formula & space group & system & theory & result & measured \\
\hline
orthorhombic perovskite RbNbO3 & - & - & MACE-MPA-0 (machine-learned potential) & volume 14.6 Å³ per atom & volume = 13.63 Å³/atom (300 K, diffraction) \\
NaBiH6 & #148 & (0001)-plane biaxial strain: +1.5%, cell clamped out of plane & GGA-PBE & mean distance to the nearest neighbour 1.961 Å; shortest distance from Bi to its first shell of neighbours 1.913 Å; longest distance from Bi to its first shell of neighbours 1.913 Å & - \\
Ti2PtAu & P4/mmm & - & GGA-PBEsol & computed band gap 0.00 eV & - \\
ZnHgBr4 & - & sheet, +1.2% biaxial strain in its plane & SCAN & electron effective mass 0.46 electron masses & - \\
AlNbO4 & #44 & (001)-plane biaxial strain: +3%, cell clamped out of plane & DFT-LDA & computed band gap 3.42 eV & - \\
VO2 & #87 & pressure: 15 GPa & HSE03 & magnetic moment 0.33 μB per atom & - \\
TiSn2S6 & #164 & - & PBE+D3(BJ) & lattice constant a 3.578 Å; lattice constant c 17.17 Å; density 4.167 g/cm³; mean distance to the nearest neighbour 2.526 Å & - \\
Se & #221 & - & PBE+D2 & volume 21.9 Å³ per atom & Se (P21/c): volume = 29.81 Å³/atom (299 K, diffraction) \\